First-principles data

In3CuS3Te2 (P-62m); DFT-PBEsol; computed VBM–CBM gap 0.00 eV
IrMoO$_{4}$ (Cmmm), at 20 GPa; r²SCAN+rVV10 (remark: not the ground state); computed VBM–CBM gap 0.00 eV
Ti2O3 (R-3c), at 15 GPa; PBE+rVV10L+U; computed VBM–CBM gap 0.00 eV; vs lab value: Ti2O3 (α, R-3c) at ambient pressure: band gap 0.1 eV (approximate value)
GeBi$_{2}$Sb$_{2}$Te$_{7}$ (P$\bar{3}$m1); rev-vdW-DF2; computed VBM–CBM gap 0.24 eV
ScGaAl$_{2}$N$_{4}$ (P2/m); mBJ; computed VBM–CBM gap 2.83 eV
ZrTaW$_{2}$Si$_{8}$ (C222), ε_[100] = -3%, uniaxial; DFT-PBE; computed VBM–CBM gap 0.00 eV
InAl2P3 (P3m1), on the lattice of InAl2As3; GW (G0W0@LDA); computed VBM–CBM gap 1.72 eV
Pb$_{2}$SSe (P3m1), in the unit cell of Hg$_{2}$SSe; MS2; computed VBM–CBM gap 0.66 eV; vs lab value: unstrained PbS0.5Se0.5 (alloy, Fm-3m): band gap 0.33 eV (300 K)
VNb$_{2}$GeSi$_{5}$ (I4mm); DFT (LDA); computed VBM–CBM gap 0.00 eV
antifluorite K$_{2}$Se (Fm$\bar{3}$m), (001)-plane biaxial strain: +3%, cell clamped out of plane; GW (G0W0@PBE); computed VBM–CBM gap 3.65 eV
wurtzite SiGe (P63mc); GW (G0W0@PBE); computed VBM–CBM gap 0.89 eV; vs lab value: Si0.5Ge0.5 (alloy, amorphous): optical gap 1.45 eV (film, hydrogenated a-Si,Ge:H, about 50 at.% Ge, glow discharge, Tauc plot)
Sn$_{3}$ZrPtS$_{7}$ (I4mm), in the unit cell of Pb$_{3}$ZrPtS$_{7}$; DFT-PBE; computed VBM–CBM gap 0.00 eV
GeSi$_{2}$N$_{4}$ (Pm), biaxially strained by +0.8% in the (001) plane; DFT-PBE; computed VBM–CBM gap 3.41 eV
Al$_{4}$PAs$_{3}$ (R3m), in the unit cell of Ga$_{4}$PAs$_{3}$; optB88-vdW; computed VBM–CBM gap 1.50 eV
In$_{3}$GaP$_{4}$ (R3m); WC; computed VBM–CBM gap 0.53 eV; vs lab value: In0.75Ga0.25P (P63mc): band gap 1.6 eV (nanostructure, 10 K, photoluminescence assigned to band-to-band emission)
MoSeTe (P6$_{3}$mc); PBE0@PBE; computed VBM–CBM gap 1.59 eV